First-principles data

rhombohedral MoS2, at 6 GPa by optB88-vdW (remark: without LO-TO splitting) => highest-frequency Γ mode without LO–TO splitting 459 1/cm; vs experiment: MoS2 (P63/mmc) at ambient pressure: highest zone-centre phonon = 470 cm⁻¹ (300 K, infrared reflectivity)
BN (Fmm2), +4.5% biaxial strain in the (010) plane by LDA (remark: without LO-TO splitting) => highest-frequency Γ mode without LO–TO splitting 1176 1/cm; vs experiment: unstrained BN (hexagonal, AA' stacking, P63/mmc): highest zone-centre phonon = 1366 cm⁻¹ (Raman spectroscopy)
TiTaCo3Al3 (Pmm2) by EAM (force field) (remark: doubtful: it relaxed to a cell whose proportions differ from the given one's by over 8%; without LO-TO splitting) => highest-frequency Γ mode without LO–TO splitting 329 1/cm
AlGaIn2O4 (P-3m1) by LDA (remark: without LO-TO splitting) => highest-frequency Γ mode without LO–TO splitting 663 1/cm
rhombohedral GeTe, -1.5% biaxial strain in the (0001) plane by PBEsol (remark: without LO-TO splitting) => highest-frequency Γ mode without LO–TO splitting 131 1/cm; vs experiment: unstrained GeTe (rhombohedral, R3m): highest zone-centre phonon = 122 cm⁻¹ (A1 mode, Raman)
Al7SrKGe (P4mm) by PET-OMat-S (machine-learned potential) (remark: without LO-TO splitting) => highest-frequency Γ mode without LO–TO splitting 346 1/cm
SrWO3 (Pm-3m) by PBEsol (remark: without LO-TO splitting) => highest-frequency Γ mode without LO–TO splitting 676 1/cm
rock-salt HfN, -2% uniaxial strain along [001] by RPBE (remark: without LO-TO splitting) => highest-frequency Γ mode without LO–TO splitting 539 1/cm
AgRbI2 (P-3m1), at 4 GPa by WC (remark: without LO-TO splitting) => highest-frequency Γ mode without LO–TO splitting 128 1/cm
ZrHfAl4C5 (R3m) by MACE-MPA-0 (machine-learned potential) (remark: without LO-TO splitting) => highest-frequency Γ mode without LO–TO splitting 698 1/cm
GaAl3N4 (Pm-3m), at 16 GPa by revPBE (remark: without LO-TO splitting) => highest-frequency Γ mode without LO–TO splitting 712 1/cm
ZrHf4N5 (R-3m) by PET-OMAD-S (machine-learned potential) (remark: without LO-TO splitting) => highest-frequency Γ mode without LO–TO splitting 568 1/cm
Au5HCl4 (I4/mmm), on the lattice of Au5HBr4 by r²SCAN+D3(BJ) (remark: without LO-TO splitting) => highest-frequency Γ mode without LO–TO splitting 198 1/cm
AuCu3-type ThSn3 (Pm-3m) by r2SCAN (remark: without LO-TO splitting) => highest-frequency Γ mode without LO–TO splitting 132 1/cm
SnCdAgIr (P21) by PET-OMAD-S (machine-learned potential) (remark: without LO-TO splitting) => highest-frequency Γ mode without LO–TO splitting 237 1/cm
wurtzite GaN by PET-OMAD-S+D3(BJ) (machine-learned potential) (remark: without LO-TO splitting) => highest-frequency Γ mode without LO–TO splitting 690 1/cm; vs experiment: highest zone-centre phonon = 692 cm⁻¹ (300 K, inelastic x-ray scattering)
PbHgTe2 (R-3m) by PBE (remark: without LO-TO splitting) => highest-frequency Γ mode without LO–TO splitting 98 1/cm
Sn4S3Se5 (P3m1) by LDA (remark: without LO-TO splitting) => highest-frequency Γ mode without LO–TO splitting 294 1/cm
AlGa2As3 (P3m1) by GFN1-xTB (tight binding) (remark: without LO-TO splitting) => highest-frequency Γ mode without LO–TO splitting 327 1/cm
rock-salt YP (Fm-3m) by r2SCAN (remark: without LO-TO splitting) => highest-frequency Γ mode without LO–TO splitting 237 1/cm
rock-salt ZrN (Fm-3m), +0.75% biaxial strain in the (001) plane by PET-MAD-S 1.6 (machine-learned potential) (remark: without LO-TO splitting) => highest-frequency Γ mode without LO–TO splitting 480 1/cm
Si2GeN4 (P21/m), -2% uniaxial strain along [010] by GFN1-xTB (tight binding) (remark: without LO-TO splitting) => highest-frequency Γ mode without LO–TO splitting 865 1/cm
CaCH2S3Cl (C2/m) by SevenNet-0 (machine-learned potential) (remark: doubtful: it relaxed to a cell whose proportions differ from the given one's by over 8%; without LO-TO splitting) => highest-frequency Γ mode without LO–TO splitting 2550 1/cm
AuCa2As (Fm-3m) by CHGNet 0.3.0 (machine-learned potential) (remark: without LO-TO splitting) => highest-frequency Γ mode without LO–TO splitting 141 1/cm
Ga3P2As (P3m1) by LDA (remark: without LO-TO splitting) => highest-frequency Γ mode without LO–TO splitting 373 1/cm
YBiAl2O6 (I-42m) by PBE (remark: without LO-TO splitting) => highest-frequency Γ mode without LO–TO splitting 732 1/cm
rock-salt AgCl (Fm-3m), +1.5% shear strain between [001] and [110] by PBEsol (remark: without LO-TO splitting) => highest-frequency Γ mode without LO–TO splitting 120 1/cm; vs experiment: unstrained AgCl (Fm-3m): highest zone-centre phonon = 119 cm⁻¹ (25 K, far-infrared reflection)
TaYO4 (P21) by MACE-MPA-0 (machine-learned potential) (remark: without LO-TO splitting) => highest-frequency Γ mode without LO–TO splitting 761 1/cm; vs experiment: TaYO4 (M fergusonite (monoclinic)): highest zone-centre phonon = 825 cm⁻¹ (Raman-active modes only, Raman spectroscopy)
hcp Mg (P63/mmc) by LDA (remark: without LO-TO splitting) => highest-frequency Γ mode without LO–TO splitting 266 1/cm; vs experiment: highest zone-centre phonon = 7.23 THz, or 241 cm⁻¹ (hcp, 290 K, Γ3+ mode, from force-constant fit to measured phonon data)
wurtzite CdTe (P63mc) by PBE+D3 (remark: without LO-TO splitting) => highest-frequency Γ mode without LO–TO splitting 147 1/cm; vs experiment: CdTe (F-43m): highest zone-centre phonon = 141 cm⁻¹ (Raman scattering)
Cd2SSe (P-4m2), +1% uniaxial strain along [100] by PBE (remark: without LO-TO splitting) => highest-frequency Γ mode without LO–TO splitting 233 1/cm
orthorhombic SiSe2 (Ibam), +1.5% biaxial strain in the (100) plane by rev-vdW-DF2 (remark: without LO-TO splitting) => highest-frequency Γ mode without LO–TO splitting 478 1/cm; vs experiment: unstrained SiSe2 (bulk chain structure of edge-sharing tetrahedra, Ibam): highest zone-centre phonon = 515 cm⁻¹ (Raman)